DFT results

RS-DDH predicts that tetragonal Ba₂Sr₂P₂O [#139] (+2% biaxial strain in the (001) plane, other dimensions held) has a calculated smallest direct gap of 1.486 eV.
RS-DDH+SOC gives tetragonal TlAgCd₂F₄Cl₂ [#107] (at 1 GPa) a calculated smallest direct gap of 5.621 eV.
DFT-HSE06 predicts that cubic Cu₂O [#224] (+0.75% uniaxial strain along [111]) has a calculated smallest direct gap of 2.054 eV. When unstrained Cu2O (cuprite, Pn-3m) is measured, the band gap is 2.17 eV.
WC gives LiMgRhH6 [F-43m] a calculated smallest direct gap of 3.491 eV.